Simulation summary

WMoN2 (P3m1), uniaxial [0001] strain of +1.5% by MACE-MPA-0 (machine-learned potential) -> lowest optical phonon at the zone centre (negative if imaginary) 83.52 cm⁻¹
Al6As2PSb3 (P31m) by DFT-PBE -> lowest optical phonon at the zone centre (negative if imaginary) 59.65 cm⁻¹
KNbO3 (Pm-3m), +0.75% biaxial strain in the (001) plane by DFT-PBEsol -> lowest optical phonon at the zone centre (negative if imaginary) -234.1 cm⁻¹, mean electronic relative permittivity 6.583, long-wavelength refractive index (mean over directions) 2.566, birefringence (extraordinary less ordinary index) -0.010; vs lab value: unstrained KNbO3 (Amm2): refractive index = 2.33 (at 633 nm); unstrained KNbO3 (Pm-3m): electronic permittivity = 4.69; unstrained KNbO3 (orthorhombic, Amm2): size of the birefringence = 0.1323 (single crystal, at 1064 nm)
Zr3Ag (Pm-3m), -1.5% (001) biaxial strain by DFT-PBEsol -> lowest optical phonon at the zone centre (negative if imaginary) 106.6 cm⁻¹
HgZnSSe (P3m1) by DFT-r2SCAN -> lowest optical phonon at the zone centre (negative if imaginary) 16.96 cm⁻¹
Ge2ZrTiO6 (P4mm) by MACE-MPA-0 (machine-learned potential) -> lowest optical phonon at the zone centre (negative if imaginary) -173.5 cm⁻¹
cubic BaTiO3 (Pm-3m), -4.5% biaxial strain in the (001) plane, other dimensions held by DFT-PBEsol -> lowest optical phonon at the zone centre (negative if imaginary) -178.4 cm⁻¹
AuSbSn2O6 (Pmm2) by MACE-MPA-0 (machine-learned potential) -> lowest optical phonon at the zone centre (negative if imaginary) -191.2 cm⁻¹
WSeTe (P63mc), ε = +2% along [11-20], all other strain components zero by PBE+D3(BJ) -> lowest optical phonon at the zone centre (negative if imaginary) 25.86 cm⁻¹
Ga3NPAs (P3m1) by PET-OMat-S (machine-learned potential) -> lowest optical phonon at the zone centre (negative if imaginary) 61.69 cm⁻¹
Mg4SSe2Te (Cm) by PET-OMAD-S (machine-learned potential) -> lowest optical phonon at the zone centre (negative if imaginary) 42.29 cm⁻¹
gallium(III) sulfide (Ga2S3) (R-3c), +2.4% (0001) biaxial strain by DFT-PBE -> lowest optical phonon at the zone centre (negative if imaginary) 65.08 cm⁻¹
Ta5TiC6 (C2/m) by PET-MAD-S 1.6 (machine-learned potential) -> lowest optical phonon at the zone centre (negative if imaginary) 85.77 cm⁻¹
MgMnO2 (P3m1) by DFT-PBEsol (remark: not the ground state) -> lowest optical phonon at the zone centre (negative if imaginary) 120.1 cm⁻¹
Sn2SbVO6 (Amm2) by DFT-PBE -> lowest optical phonon at the zone centre (negative if imaginary) -123.3 cm⁻¹
hexagonal nickel(II) sulfide by DFT-PBE -> lowest optical phonon at the zone centre (negative if imaginary) 86.92 cm⁻¹